At the DFT (PBE) level, Ti2Sn (P63/mmc) shows a mean atomic volume of 19 Å³/atom. Measurements on it find a volume of 17.81 Å³/atom (diffraction).
At the DFT (PBE) level, a 2D slab of GeSc2Se2Te2 (remark: doubtful) shows a conduction band minimum below the vacuum level of 4.8 eV.
At the PET-OMat-S (machine-learned potential) level, orthorhombic AuFeNiPt (Pmmm) (P = 2 GPa) shows a mean atomic volume of 14 Å³/atom.
According to DFT (PBE), monoclinic O4VW (P2/c) has an electronic density of states near the Fermi level (within about 0.4 eV) of 0.514 states/eV per atom and a DOS spin polarization near EF of 68.79 %.
According to rigid-ion Morse (force field), orthorhombic Ba2O9SrZr3 (Pmm2) (remark: doubtful) has a bulk elastic modulus of 181 GPa.
According to GW (G0W0 from PBE), Sn2CO2 (I-4m2) has a calculated lowest direct bandgap of 0.689 eV.
At the optB88-vdW level, SiO2 (Pccn) (+1% biaxial strain in the (100) plane) shows a strain energy of 1.564 meV/atom and a direction-averaged in-plane stress σip (positive for tension) of 1.801 GPa.
According to DFT (PBE), cubic gallium monoarsenide (under biaxial strain of +2% in the (001) plane, other dimensions fixed) has a lowest zone-center optical phonon frequency (negative if imaginary) of 242.7 cm-1.
At the DFT (PBE) level, orthorhombic AlAuO6Ti2 (Pmm2) (P = 10 GPa) shows a calculated lowest direct bandgap of 0.951 eV.
According to r2SCAN meta-GGA, GeSi3C3Sn (P3m1) (at 6 GPa) has a relative volume variation of -3.897 %.
According to DFT (PBEsol), orthorhombic Fe2Ga (Cmmm) has a mean atomic volume of 12 Å³/atom.
At the HSE06@PBE level, GeSi2N4 (P21/m) shows a calculated band gap of 5.0 eV.